crystal & space group & system & functional & remark & result & lab value \\
\hline
AlPS2Se2 & No. 81 & - & PBE0 & - & theoretical widest DOS gap near the Fermi level E_F 3.394 eV; theoretical HOMO-LUMO gap 3.394 eV & - \\
BiSnSbSe4 & - & 2D sheet & DFT (PBEsol) & - & theoretical widest DOS gap near the Fermi level E_F 0.435 eV; theoretical HOMO-LUMO gap 0.435 eV & - \\
diamond cubic Si & No. 227 & - & HSE06 hybrid DFT & - & theoretical widest DOS gap near the Fermi level E_F 1.207 eV; theoretical HOMO-LUMO gap 1.207 eV & band gap 1.12 eV (diamond cubic, 300 K, absorptance spectroscopy with Tauc analysis) \\
In4CdMgO8 & No. 216 & - & PBE0@PBE & - & theoretical widest DOS gap near the Fermi level E_F 3.677 eV; theoretical HOMO-LUMO gap 3.677 eV & - \\
ZrO2 & No. 29 & - & HSE06@PBE & - & theoretical widest DOS gap near the Fermi level E_F 5.860 eV; theoretical HOMO-LUMO gap 5.860 eV & ZrO2 (phase not stated): band gap 5.68 eV \\
orthorhombic MgSiN2 & Pna21 & neutral Si interstitial, 32-atom cell & HSE06@PBE & - & theoretical widest DOS gap near the Fermi level E_F 2.393 eV; theoretical HOMO-LUMO gap 2.393 eV & undoped MgSiN2 (wurtzite-type superstructure, orthorhombic, Pna21): band gap 5.6 eV (powder, X-ray absorption and emission spectroscopy) \\
orthorhombic Sb2Se3 & No. 62 & Si-on-Sb substitution (5-fold site), 6.25% Si doping & HSE06@PBE & doubtful & theoretical widest DOS gap near the Fermi level E_F 0.519 eV & undoped Sb2Se3 (Pnma): band gap 1.16 eV (indirect, optical absorption threshold) \\
YSi2TaO8 & No. 82 & - & PBE0@PBE & - & theoretical widest DOS gap near the Fermi level E_F 6.062 eV; theoretical HOMO-LUMO gap 6.062 eV & - \\